α-scandium, at 1.5 GPa | GGA-PBE | density of states within about 0.2 eV of the Fermi level 1.950 states/eV per atom | mean Fermi velocity 2.392 10⁵ m/s | Drude plasma energy (mean over directions) 3.870 eV | Drude plasma energy (in the basal plane) 3.164 eV | Drude plasma energy (along c) 4.990 eV | resistivity times mean free path, ρλ (mean over directions) 8.845 10⁻¹⁶ Ω m²
ordered Ge0.25Si0.75O2 (space group Cmmm) | GGA-PBE | hole mass (harmonic mean over directions) 1.277 m_e
cubic lanthanum aluminum oxide, +3% axial strain in the [110] direction | GGA-PBEsol | energy relative to the unstrained cell 9.788 meV/atom | uniaxial stress, positive in tension 9.808 GPa
GeN2OSi (space group P2_1), +1% (100) biaxial strain | DFT-LDA | energy relative to the unstrained cell 1.743 meV/atom | mean in-plane stress, positive in tension 2.304 GPa
CrMnO6Sn (space group P4_2nm) | PBE+U | largest spin moment on one atom 3.150 μB
S4VW, two-dimensional crystal, under an in-plane biaxial strain of -3% | GGA-PBE | density of states within about 0.2 eV of the Fermi level 0.568 states/eV per atom | energy relative to the unstrained cell 26.64 meV/atom | mean in-plane stress, positive in tension -4.977 N/m
Se2SnZn (space group P-6m2) | rev-vdW-DF2 | density 4.636 g/cm³ | mean distance to the nearest neighbour 2.576 Å | lattice constant a 4.003 Å | lattice constant c 17.66 Å | mean distance from the Zn site to its 3 nearest neighbours 2.379 Å
F5MnOV (space group P3_1) | PBE+U | volume 14.8 Å³ per atom
ZrSiS (zirconium silicon sulfide) (space group P4/nmm), +1.6% (110) biaxial strain | PET-MAD-S 1.6 (machine-learned potential) | volume 17.5 Å³ per atom [lab value: unstrained ZrSiS (P4/nmm): volume 16.95 Å³/atom (diffraction)]
CoGe2Pd (space group P2_1) | GGA-PBEsol | energy of formation -0.27 eV per atom
Cd7Si (space group P4/mmm), +1% uniaxial strain along [001] | PW91 | density of states within about 0.2 eV of the Fermi level 0.349 states/eV per atom
CdCl2-type nickel dichloride (space group R-3m), -3% (0001) biaxial strain | r2SCAN+rVV10 (remark: doubtful) | mean electron mass 1.59 electron masses
Si5Sn (space group P31m) | GGA-PBE | energy of formation 0.10 eV per atom
D019 trititanium aluminide, +3.6% [0001]/[1-100] shear strain | HSEsol | theoretical band gap 0.00 eV [lab value: unstrained Ti3Al (P63/mmc): band gap 0 eV (metallic, no gap)]
CuInSSe (space group R3m), +1% axial strain in the [11-20] direction | PBE+D4 (remark: doubtful: the gap is so narrow that the bands may be crossed or inverted) | theoretical band gap 0.02 eV [lab value: unstrained CuInSSe (I-42d): band gap 1.25 eV (powder, diffuse reflectance)]
KRuO4 (potassium perruthenate) (space group I4_1/a), +4.5% (110) biaxial strain | GGA-PBE | net moment 0.16 μB per atom
ordered ZnSe0.2Te0.8 (space group Imm2), +2.25% (001) biaxial strain | HSE06@PBE | theoretical smallest direct gap 1.793 eV
MoS4Zr (space group P-6m2) | GGA-PBE (remark: doubtful) | density of states within about 0.2 eV of the Fermi level 0.158 states/eV per atom
Ge3N8Si2Sn (space group Pm) | GGA-PBE | volume 12.6 Å³ per atom
La3LuO6 (space group P3m1) | GGA-PBE | theoretical band gap 3.83 eV
AsFZn2 (space group R3m), at 15 GPa | PW91 | density of states within about 0.2 eV of the Fermi level 0.113 states/eV per atom
epsilon-tantalum mononitride (space group P-62m), -1% (0001) biaxial strain | GGA-PBEsol | lattice constant a 5.132 Å | lattice constant c 2.912 Å | density 14.62 g/cm³ | mean distance to the nearest neighbour 2.066 Å | shortest distance from N to its first shell of neighbours 2.026 Å | longest distance from N to its first shell of neighbours 2.146 Å [lab value: unstrained TaN (ε, hexagonal, P-62m): a = 5.191, c = 2.906 Å, density 14.3 g/cm³]
O6SeW (space group P4mm) | PET-OMAD-S (machine-learned potential) | lowest optical phonon at the zone centre (negative if imaginary) -175.0 cm⁻¹
Eu4PdGa12 (space group Im-3m) | PBE+U | net moment 0.00 μB per atom